Calculated properties

Calculations on K2Se in P6_3/mmc with LDA yield a volume of 28.5 Å3/atom. Experimentally, K2Se (Fm-3m) has a volume of 37.69 Å³/atom (diffraction).
With PBE+U, we obtain for Li2Ni3TaO8 in R-3m a calculated band gap on the k-point mesh, which may exceed the true gap (0 if below 0.1 eV) of 0.00 eV.
Calculations on PtCdC2 in P4/nmm (P = 15 GPa) with PBE yield a density of states within about 0.2 eV of the Fermi energy of 0.072 states/eV per atom.
Calculations on Ni2In-type Co2Ge (P = 8 GPa) with PBEsol yield a density of states within about 0.2 eV of the Fermi energy of 1.051 states/eV per atom.
With MEAM (force field), we obtain for FeCo4 in I4/mmm ([100] axis strained uniaxially by +1%) a volume of 11.3 Å3/atom.
With LDA (VWN), we obtain for an ultrathin sheet of PtSe2 (-0.5% in-plane uniaxial strain perpendicular to the shortest lattice vector) (remark: doubtful) a CBM effective mass of 0.28 m_0.
Calculations on Al3PAs2 in Imm2 with PBE yield a calculated bandgap of 1.47 eV.
Calculations on stannite Cu2HgGeS4 in I-42m (+2.25% (001) biaxial strain) with LDA (remark: without LO-TO splitting) yield an ω_max(Γ) of 370 cm⁻¹.
With r2SCAN0, we obtain for ScInSiGeO7 in C2 (100% unlike-species pairs, C2 ordering) (remark: doubtful: it includes the strain energy of another functional's geometry) a total-energy difference E − E(ordered P1) of 0.760 meV per atom.
Calculations on RuPdCo2Ge4 in Pm with PET-OMat-S (machine-learned potential) yield a B0 of 148 GPa.
With LDA, we obtain for TaNbW2S8 in Pmm2 a volume of 17.5 Å3/atom.
Calculations on NiAs-type AlAs in P6_3/mmc with PBEsol yield a ΔHf of -0.27 eV/atom. When AlAs (F-43m) is measured, the formation enthalpy is -27.8 kcal/mol (298 K).
With PBE, we obtain for Pd3In5Al in P3m1 (remark: doubtful: it includes the strain energy of another functional's geometry) a ΔHf of -0.33 eV/atom.
With SCAN, we obtain for HfZrO4 in P-4m2 (+3% uniaxial strain along [110], other dimensions held) (remark: doubtful) a mh* (harmonic average over directions) of 1.450 m_0.
Calculations on LiMgPdSn-type RuFeCoSi with PBEsol yield a volume of 11.6 Å3/atom.
Calculations on ordered AlP0.5As0.5 in P3m1 (+3% (0001) biaxial strain) with PBEsol yield a calculated bandgap of 1.32 eV.
Calculations on 2H-AgGaO2 with HSE03 yield a calculated min. direct gap of 2.957 eV. Measurements on AgGaO2 (β, Pna21) find a band gap of 2.1 eV.
With PBEsol+D3, we obtain for Al in I4_1/amd a calculated bandgap of 0.00 eV. Experiment gives Al (Fm-3m) a band gap of 0 eV (a metal, no gap).
With MACE-MPA-0 (machine-learned potential), we obtain for MgB2 in P6/mmm (in the unit cell of HoB2) a Hill-averaged shear modulus GH of 61.36 GPa, a modulus of elasticity (Hill average) of 143.8 GPa, an elastic stiffness constant C11 of 283.3 GPa, an elastic stiffness constant C12 of 58.21 GPa, an elastic stiffness constant C13 of -0.25 GPa and an elastic stiffness constant C33 of 93.19 GPa.
With PBE+D3(BJ), we obtain for ZnSiN2 in P-6m2 a density of states within about 0.2 eV of the Fermi energy of 0.273 states/eV per atom and an average Fermi velocity of 5.099 10⁵ m/s.
With MEAM (force field), we obtain for MnFe4Co3 in Pm ([001] axis strained uniaxially by -1%) a volume of 11.6 Å3/atom.
With PBEsol, we obtain for WSe3 in Pm-3m a ΔHf of 0.26 eV/atom.
Calculations on ordered Ga0.75Al0.25N in Pm (-2.25% (001) biaxial strain) with GFN1-xTB (tight binding) yield a volume of 12.4 Å3/atom.
Calculations on BiScO3 in P4mm with PBEsol yield a volume of 14.2 Å3/atom. In the lab, BiScO3 (C2) shows a volume of 13.73 Å³/atom (diffraction).